Simulation summary

Crystal	Space group	System	Method	Magnetic moment per atom [Bohr magnetons per atom]	measured
rutile-type vanadium difluoride	-	+0.5% biaxial strain in the (001) plane	TPSS	1.00	-
trigonal As1 Br1 Cr1 Li1	P3m1	on the lattice of LiCrAsI	TPSS	0.75	-
cubic Gd2 Mo2 O7	Fd-3m	-	WC	1.64	saturation moment per atom = 1.436 μB (cubic pyrochlore, powder, 2.5 K, magnetisation)
orthorhombic Co1 Fe2	Fmmm	-0.75% biaxial strain in the (010) plane	PBEsol	2.22	-
monoclinic Cs2 Mn1 O9 Ti3	C2/m	-	r2SCAN	0.00	-
manganese metatitanate-I	-	+2% uniaxial strain along [0001]	SCAN	0.00	-
Mn2FeCo	Immm	+2.4% biaxial strain in the (001) plane	revPBE	1.72	-
monoclinic S2 Se6 V1 Zr3	Pm	-	PBE	0.09	-
monoclinic Fe7 Ni1	C2/m	+1.6% uniaxial strain along [100]	LDA (VWN)	2.18	-
tetragonal Eu1 O6 Pb1 Ti2	I-42m	-	HSE06	0.70	-
spinel zinc chromite	-	spins ferromagnetic	r2SCAN	0.86	-
cubic Mn1 Ni6 Se8	Fm-3m	-	PBEsol	0.19	-